Calculations on Ta2HfC3 in Immm with PET-OMat-S (machine-learned potential) yield a bulk modulus B of 286 GPa. With RPBE, we obtain for the (10-11) facet of aluminium diboride (AlB2) in P6/mmm (12.2 Å thick film) a work function of 4.36 eV. In experiments on MoN (P63mc), the volume is 10.01 Å³/atom (diffraction). Calculations on WC-type molybdenum mononitride in P-6m2 with GGA-PBEsol yield a volume per atom of 9.9 Å³/atom. With GGA-PBEsol, we obtain for W substituting for Ta (site 1 of 2) in LaYTa2O8 in P2 (1 in 4) (remark: doubtful) a ΔE_sub of 3.61 eV. Calculations on Ti3NbC4 in Pmmm with GGA-PBEsol yield an E_f of -0.88 eV per atom. With rev-vdW-DF2, we obtain for PbSiCSn in Pmm2 a near-Fermi-level density of states (DOS, window half-width ≈ 0.2 eV) of 0.295 states/eV per atom. With GGA-PBEsol, we obtain for ordered Cd0.75Zn0.25S0.5Se0.5 in Cm a volume per atom of 24.8 Å³/atom. Calculations on BiSbBr6 in C2 with PBE0 (remark: doubtful: it includes the strain energy of another functional's geometry) yield an alloy formation enthalpy from the C2/m parent compounds BiBr3 and SbBr3 of 0.252 meV/atom.